Calculated properties

At the HSE level, CdPb$_{2}$S$_{2}$Se (space group Imm2, orthorhombic) (sheared by +1.5% between the [001] and [100] axes) shows a mean distance to the nearest neighbour of 2.779 Å, a shortest distance from S to its first shell of neighbours of 2.663 Å and a longest distance from S to its first shell of neighbours of 3.094 Å.
According to GGA-PBEsol, Fe3PtPdNi7 (space group Fmmm) (Fmmm order with 80% unlike pairs) has a formation energy of -0.1 eV/atom.
According to GGA-PBEsol, AsIn$_{2}$Sb (space group F-43m, cubic) has a volume of 31 Å³/atom.
At the LDA level, AlInIr$_{2}$ (space group P-3m1, trigonal) shows a density of states within about 0.4 eV of the Fermi level of 0.411 states/eV per atom.
According to HSE, Cu3Au-type InNi$_{3}$ (sheared by +3% between the [001] and [110] axes) has a density of states within about 0.2 eV of the Fermi level of 0.319 states/eV per atom, a spin polarisation near the Fermi level of -4.51 %, a largest spin moment on one atom of 0.576 μB, an energy relative to the unstrained cell of 3.724 meV/atom and a shear stress of 3.002 GPa.
According to rev-vdW-DF2, dimorphite (As$_{4}$S$_{3}$) (at p = 2 GPa) has a hole mass (harmonic mean over directions) of 0.430 m_e.
At the TASK level, C6H6O7 (space group P212121) (at 1.5 GPa) (remark: doubtful) shows a mean electron effective mass of 6.55 m_e.
At the PET-MAD-S 1.6 (machine-learned potential) level, CuPPt$_{5}$ (space group P4/mmm, tetragonal) (uniaxial [100] strain of +1.2%) shows an energy relative to the unstrained cell of 1.098 meV/atom and a uniaxial stress, positive in tension of 1.956 GPa.
According to HSE, CuHg2AlTe4 (space group Pmn21) (-3% uniaxial strain along [100], other dimensions held) has a calculated band gap of 1.0 eV.
At the r²SCAN level, Rb3NiO2 (space group P42/mnm) (+2.25% uniaxial strain along [110]) shows a density of states within about 0.4 eV of the Fermi level of 0.466 states/eV per atom, a spin polarisation near the Fermi level of -99.92 %, a largest spin moment on one atom of 0.795 μB, an energy relative to the unstrained cell of 36.26 meV/atom and a uniaxial stress, positive in tension of 1.305 GPa.
According to GGA-PBEsol, Lu$_{2}$O$_{3}$ (space group Cmcm, orthorhombic) has an onset of strong absorption (10 per μm) of 3.761 eV, a reflectance at 589 nm of 16.01 %, a refractive index at 589 nm of 2.334, an extinction coefficient at 589 nm of 0.000, a refractive index at 193 nm of 2.798 and an extinction coefficient at 193 nm of 0.887. Experimentally, Lu2O3 (Ia-3) has a refractive index of 1.9349 (single crystal, at 589.3 nm, small-prism refractometry).
At the r²SCAN level, PbPt$_{3}$SbZn (space group P1, triclinic) shows a density of states within about 0.4 eV of the Fermi level of 0.345 states/eV per atom and an energy relative to the Amm2 order of -5.983 meV/atom.
At the HSE level, Fe$_{3}$PtZr$_{8}$ (space group C222, orthorhombic) (sheared by +3.6% between the [001] and [010] axes) shows a density of states within about 0.4 eV of the Fermi level of 0.621 states/eV per atom.
At the HSE12s level, Ge$_{2}$W (space group I4/mmm, tetragonal) (+1.2% isotropic strain within the (110) plane) shows a calculated band gap of 0.0 eV.
According to PET-OMat-S (machine-learned potential), Cr$_{2}$Mo$_{3}$ (space group P4/mmm, tetragonal) has a lowest optical phonon at the zone centre (negative if imaginary) of 63.51 cm⁻¹.
According to GGA-PBEsol, FeGaMnV (space group P-43m, cubic) has a bulk modulus of 233 GPa.
At the MACE-MPA-0 (machine-learned potential) level, S$_{2}$Se$_{2}$Y$_{3}$ (space group C2/m, monoclinic) shows a formation energy of -1.9 eV/atom.
According to BLYP+SOC, UPtIn (space group P-62m) has a net magnetic moment of 0.6 μB/atom. As measured, UPtIn (P-62m) has a saturation moment per atom of 0.0833 μB (Fe2P type, polycrystal, 4.2 K, spontaneous moment).
According to r²SCAN, Li$_{2}$O$_{8}$Ti$_{3}$Zn (space group P2$_{1}$3, cubic) (+0.8% isotropic strain within the (001) plane) has an energy relative to the unstrained cell of 0.755 meV/atom and a mean in-plane stress, positive in tension of 1.474 GPa.
At the PET-OMAD-S (machine-learned potential) level, In$_{2}$RbSe$_{4}$Tl (space group P-6m2, hexagonal) shows a bulk modulus of 42 GPa.
At the PET-OMat-S (machine-learned potential) level, Co$_{4}$GeMn$_{3}$ (space group Fmmm, orthorhombic) shows a volume of 12 Å³/atom.
At the HSE level, S$_{4}$Se$_{2}$Sn$_{2}$V (space group C2/m, monoclinic) (constrained to the TaSn$_{2}$S$_{4}$Se$_{2}$ lattice) shows a calculated band gap of 0.0 eV.
At the r²SCAN level, Be$_{3}$HgS$_{3}$Se (space group Pmm2, orthorhombic) shows a calculated smallest direct gap of 2.203 eV.
According to GGA-PBEsol, CaCl$_{6}$Li$_{2}$Mg (space group R3, rhombohedral) has a formation energy of -2.0 eV/atom.